Computed values

In experiments on GaAl2N3 (alloy, P63mc), the band gap is 4.87 eV (film, optical transmittance and reflectance). B3LYP predicts that the Mg$_\text{Al}$ defect (site 1 of 4) in GaAl$_2$N$_3$ (P3m1) (with 25% magnesium) (remark: doubtful: the moment doesn't fit the electron count, so bands are partly filled on this k-mesh) has a calculated largest gap near E$_F$ of 2.225 eV, a calculated energy gap between occupied and unoccupied states of 0.000 eV, a total spin magnetic moment of the cell of 0.840 Bohr magnetons and a highest spin moment of any atom of 0.584 Bohr magnetons. MACE-MPA-0+D3(BJ) (machine-learned potential) gives trirutile-type MgBi$_2$O$_6$ (100) (7.3 Å thick) a γ$_{surf}$ of 1.01 J/m^2.